r²SCAN+rVV10+SOC run on Pb3ZnSTeSe2 (Amm2, orthorhombic) finished: formation energy = -0.47 eV per atom
PBEsol run on RbBiIn2Cl6 (R3) finished: static dielectric constant = 14.2
PBEsol+DMFT run on K2ScRuO6 (Fm-3m) finished: largest lasting moment of a d shell in the paramagnet = 0.364 μB, largest instantaneous moment of a d shell = 1.734 μB, mass enhancement of the quasiparticles = 1.196
Stillinger-Weber (force field) run on ordered Cd0.5Hg0.5Se (Cm, monoclinic) finished: volume = 27.9 Å³ per atom
OFR2 run on tetragonal PdO (P42/mmc), +1% uniaxial strain along [001] finished: volume = 12.4 Å³ per atom [observed: unstrained PdO (P42/mmc): volume 12.23 Å³/atom (diffraction)]
HSE06 run on InSbO3 (R3m) finished: calculated smallest direct gap = 4.936 eV
r2SCAN run on ZnWN2 (P63/mmc) finished: volume = 9.9 Å³ per atom
r2SCAN run on Cs2MnCl4Br2 (I4/mmm, tetragonal) (remark: without LO-TO splitting) finished: highest zone-center phonon frequency = 337 cm⁻¹
PET-MAD-S 1.6+D3(BJ) (machine-learned potential) run on NaRa2O6Br (Fm-3m), -1.5% biaxial strain in the (001) plane finished: lowest optical phonon at the zone centre (negative if imaginary) = 106.0 cm⁻¹
PET-OMAD-S (machine-learned potential) run on Ti2PdSi2 (Immm, orthorhombic) finished: volume = 14.7 Å³ per atom
r2SCAN run on CaCo2O6 (P-31m, trigonal) finished: volume = 11.2 Å³ per atom
HSE12s run on ScHfGe4 (Pm, monoclinic) finished: calculated band gap = 0.00 eV
TPSS run on CaAl2Te4 (I422, tetragonal) (remark: doubtful: it includes the strain energy of another functional's geometry) finished: formation energy = -0.81 eV per atom
r2SCAN run on Li2AgBiS4 (I-42m, tetragonal) (remark: without LO-TO splitting) finished: highest zone-center phonon frequency = 386 cm⁻¹
PET-MAD-S 1.6 (machine-learned potential) run on Mg2AgHg3 (R-3m, rhombohedral) finished: volume = 21.8 Å³ per atom
r²SCAN+SOC run on La4Pd2Zn2BC (I4/mmm), +2.4% uniaxial strain along [100] finished: calculated band gap = 0.00 eV
PBEsol run on In3Ga2Al2Sb7 (I-4m2) finished: bulk modulus = 48 GPa
PBEsol+D3(BJ) run on AuCuIn2Se4 (I-4) finished: formation energy = -0.26 eV per atom
SevenNet-l3i5 (machine-learned potential) run on Ta8Ir (I4/mmm, tetragonal) finished: lowest optical phonon at the zone centre (negative if imaginary) = 60.60 cm⁻¹
PET-OMAD-S (machine-learned potential) run on ordered Si0.5Sn0.5 (Pnnm, orthorhombic) finished: bulk modulus = 58 GPa
r2SCAN run on ReRh2Al3 (P4/mmm) finished: lattice constant a = 2.979 Å, lattice constant c = 9.124 Å, density = 9.698 g/cm³, mean distance to the nearest neighbour = 2.590 Å, mean distance from Re to its 8 nearest neighbours = 2.625 Å
LDA run on ordered Hf0.5Zr0.5TiAs (I4mm, tetragonal), at 2.5 GPa finished: density of states within about 0.2 eV of the Fermi level = 0.497 states/eV per atom
PBEsol run on ScZrRuFe (F-43m, cubic), -2.25% biaxial strain in the (001) plane finished: volume = 15.2 Å³ per atom
HSE06+D3(BJ) run on TiPt2Se6 (P-3m1, trigonal), at 4 GPa finished: calculated band gap = 0.00 eV